Simulation summary

When CdSc2Te4 [I-4] (-4.5% uniaxial strain along [001]) is calculated with r2SCAN meta-GGA, the volume per atom is 37 Å³/atom.
We ran DFT (PBEsol) on LiBiTiSnO6 [R3] (+2.25% [11-20] uniaxial strain, lateral dimensions fixed) and found that its strain-induced change in total energy is 3.646 meV atom⁻¹ and its σ (uniaxial, tension positive) is 4.126 GPa.
We ran DFT (PBE) on KLaZrTiO6 [P2/m] (under 3 GPa pressure) and found that its volume per atom is 13 Å³/atom.
When CoCu2Al2 [R3m] is calculated with LAK, the mean density of states in a window of roughly ±0.2 eV centred on EF is 0.348 states/eV per atom, the degree of spin polarisation around EF is -16.75 % and the maximum atom-resolved spin moment is 1.690 μB.
We ran DFT (PBEsol) on Pb3C2Ge [P3m1] (uniaxially strained by +1.5% along [0001]) and found that its volume per atom is 22 Å³/atom.
We ran DFT (PBE) on SrTi2B2O7 [R32] (remark: doubtful: it includes the strain energy of another functional's geometry) and found that its enthalpy of formation is -2.6 eV atom⁻¹.
We ran DFT (PBE) on PdPtGeSi [Pm] (+2% biaxial strain in (001), no Poisson relaxation) and found that its mean density of states in a window of roughly ±0.2 eV centred on EF is 0.251 states/eV per atom.
When ordered In0.5Al0.5N [Cm] (under biaxial strain of +0.8% in the (001) plane) is calculated with DFT (PBEsol), the frequency of the lowest Γ-point optical mode (negative values denote imaginary frequencies) is 91.57 1/cm.
We ran DFT (PBE) on PbCaTi2O6 [I-42m] (remark: doubtful: it includes the strain energy of another functional's geometry) and found that its enthalpy of formation is -2.7 eV atom⁻¹.
When In2Hf2O7 [C2/m] is calculated with DFT (PBEsol), the average of the 4 shortest interatomic distances from the Hf site is 1.964 angstrom.
When ordered Cd0.5Zn0.5O [P3m1] (under biaxial strain of +4.5% in the (0001) plane) is calculated with r2SCAN meta-GGA, the volume per atom is 15 Å³/atom.
When Cu2InGaO4 [Pnnm] (-1% biaxial strain in the (100) plane) is calculated with PET-OMat-S+D3(BJ) (machine-learned potential), the volume per atom is 12 Å³/atom.
When BaLa2ZrO6 [P21/c] is calculated with DFT (PBEsol), the enthalpy of formation is -3.2 eV atom⁻¹.
We ran DFT (PBEsol) on K3ZnH5 [I4/mcm] and found that its a is 7.347 angstrom, its c-axis length is 10.99 angstrom, its mass density is 2.101 g/cm³, its nearest-neighbor distance averaged over all atoms is 2.116 angstrom, its shortest Zn–X distance (X in the first shell) is 1.643 angstrom and its maximum first-shell Zn–neighbour separation r_max is 1.643 angstrom. As measured, K3ZnH5 (I4/mcm) has a = 7.582, c = 11.167 Å (diffraction).
When YAl3 [Pm-3m] (same cell size and shape as YPt3) is calculated with vdW-DF-cx, the stiffness matrix element C44 is 100.4 GPa, the Poisson's ratio (Voigt–Reuss–Hill average) is 0.208, the polycrystalline longitudinal elastic wave velocity vl is 7.793 km s⁻¹, the transverse elastic wave velocity in the polycrystal is 4.733 km s⁻¹ and the elastic-constant Debye temperature TD is 606.3 K.
When BaSnO2 [P4mm] is calculated with rVV10, the frequency of the lowest Γ-point optical mode (negative values denote imaginary frequencies) is 125.8 1/cm.